DFT results

With r²SCAN, we obtain for HfZrNb2O8 [Amm2] (-2% biaxial strain in the (001) plane) a mean atomic volume of 11 Å³ per atom. Calculations on ordered Cd0.8Mg0.2Se [I-4m2, tetragonal] with PBEsol yield a mean atomic volume of 28 Å³ per atom. Measurements on MnCr2S4 (Fd-3m) find a = 10.116 Å (X-ray diffraction of powdered crystals). With r²SCAN, we obtain for thiospinel MnCr2S4 (remark: not the ground state) a theoretical density of 3.676 g/cm^3, an average distance from each atom to its closest neighbor of 2.397 Å, a lattice parameter along the a axis of 10.12 Å and a ⟨d⟩ from the Mn site to its 4 NNs of 2.386 Å. With PBEsol, we obtain for Ba2ScTaO6 [P4/mmm, tetragonal] (+1.5% uniaxial strain along [100]) (remark: without LO-TO splitting) a highest phonon wavenumber at q = 0 (without LO–TO splitting) of 758 cm-1. Calculations on TaZrW2 [P2/m, monoclinic] with PBEsol yield a mean atomic volume of 17 Å³ per atom. Calculations on Ba3Y2O5F2 [I4/mmm] with SevenNet-0 (machine-learned potential) yield a formation energy of -3.3 eV/atom. Calculations on YSc4InN6 [Cm, monoclinic] (+3.6% shear strain between [010] and [001]) with PBEsol yield a computed band gap of 0.6 eV. With PBE+SOC, we obtain for zinc-blende GaBi a mean atomic volume of 35 Å³ per atom. With HSE06@PBE, we obtain for HfZr3O8 [C222] (+1.5% biaxial strain in the (100) plane) a computed minimum direct band gap of 6.165 eV. Calculations on ordered Al0.75Ga0.25P [P-43m, cubic] (-0.75% uniaxial strain along [001]) with PET-OMat-S (machine-learned potential) yield a mean atomic volume of 21 Å³ per atom. With PBE, we obtain for RhCoAs [Pnma, orthorhombic] (+1.2% uniaxial strain along [010]) a magnetic moment of 0.1 μB per atom. Calculations on InGa2P3 [I-4m2] (-1.2% uniaxial strain along [100]) with PBEsol (remark: without LO-TO splitting) yield a highest phonon wavenumber at q = 0 (without LO–TO splitting) of 360 cm-1. With SevenNet-l3i5 (machine-learned potential), we obtain for LaYAl2O6 [P4/mmm, tetragonal] an elastic stiffness c44 of 135.3 GPa, a Poisson's ratio from the Hill-averaged bulk and shear moduli of 0.257, a polycrystalline longitudinal elastic wave velocity v_l of 7.745 km/s, an aggregate shear-wave velocity V_S of 4.428 km/s and a Debye temperature from elastic constants of 664.9 K. Calculations on TmNiP [F-43m] with PBEsol yield a near-Fermi-level density of states (DOS, window half-width ≈ 0.2 eV) of 3.024 states/eV per atom, an avg. Fermi velocity v_F of 0.523 10⁵ m/s, a spin polarization near E_F of -91.69 % and a maximum site-projected spin moment of 1.550 μ_B. In the lab, Li7Pb2 (hexagonal, P321) shows a density of 4.53 g/cm³ (helium displacement densitometer). With PBE, we obtain for Li7Pb2 [Cmmm] a theoretical density of 4.564 g/cm^3, an average distance from each atom to its closest neighbor of 2.800 Å, a lattice parameter along the a axis of 10.12 Å, a lattice parameter b of 13.97 Å, a c of 4.763 Å and a ⟨d⟩ from the Pb site to its 14 NNs of 3.080 Å. Calculations on Co2FeTl [Fm-3m, cubic] with r2SCAN+rVV10 yield an avg. Fermi velocity v_F of 3.973 10⁵ m/s and a maximum site-projected spin moment of 3.032 μ_B.